Task: estimate the r²SCAN+D3(BJ) result for Ga6TeSe2S3 (space group P3m1, No. 156).
Answer: formation energy -0.66 eV per atom

Task: estimate the hybrid DFT (HSE06) result for CuSbS2 (space group C2/c, No. 15) (remark: doubtful: it includes the strain energy of another functional's geometry).
Answer: formation energy -0.15 eV per atom
Measurements on CuSbS2 (Pnma) find a formation enthalpy of -126.9 kJ/mol, or -0.3288 eV/atom (powder, 298 K, EMF with a Cu+ solid electrolyte).

Task: estimate the MACE-MPA-0 (machine-learned potential) result for Li2InSbSe4 (space group I-4m2).
Answer: formation energy -0.71 eV per atom

Task: estimate the r²SCAN-L result for In2Ga4TeS3Se2 (space group Cm, No. 8) (remark: doubtful: it includes the strain energy of another functional's geometry).
Answer: formation energy -0.59 eV per atom

Task: estimate the DFT (r2SCAN) result for MgRuIn2 (space group Cmcm, No. 63).
Answer: formation energy -0.12 eV per atom

Q: What does WC give for BaPd4Ge4 (space group I4/m, No. 87) (remark: doubtful: it includes the strain energy of another functional's geometry)?
A: The formation energy is -0.55 eV per atom.

Q: What does DFT (LDA) give for BaS3 (space group Aea2) (remark: doubtful: it includes the strain energy of another functional's geometry)?
A: The formation energy is -1.18 eV per atom.

Q: What does DFT (PBEsol) give for La2NiCuGe2 (space group P-6m2, No. 187)?
A: The formation energy is -0.70 eV per atom.

Q: What does hybrid DFT (HSE06) give for ordered ZrSe0.75S0.25 (space group I4mm, No. 107) (remark: doubtful: it includes the strain energy of another functional's geometry)?
A: The formation energy is -1.44 eV per atom.

Q: What does r²SCAN+rVV10 give for OsAl (space group Pm-3m) (remark: doubtful: it includes the strain energy of another functional's geometry)?
A: The formation energy is -0.47 eV per atom.
Measurements on it find a formation enthalpy of -77 kJ/mol (powder, direct synthesis calorimetry).

Task: estimate the DFT (LDA) result for BaAg2SiSe4 (space group I-42m, No. 121).
Answer: formation energy -0.76 eV per atom

Q: What does hybrid DFT (HSE06) give for Nb8CN4 (space group P4/mmm, No. 123)?
A: The formation energy is -0.91 eV per atom.

Q: What does DFT (PBEsol) give for Li3Ag6Au2 (space group C2/m, No. 12)?
A: The formation energy is -0.22 eV per atom.

Task: estimate the DFT (r2SCAN) result for Pb2Sn4CdHgTe8 (space group Fmmm, No. 69).
Answer: formation energy -0.31 eV per atom

Q: What does PET-OMAD-S (machine-learned potential) give for In4AlP5 (space group I-4m2)?
A: The formation energy is -0.27 eV per atom.

Q: What does r²SCAN-L give for Sc2SiS (space group R-3m) (remark: doubtful: it includes the strain energy of another functional's geometry)?
A: The formation energy is -1.38 eV per atom.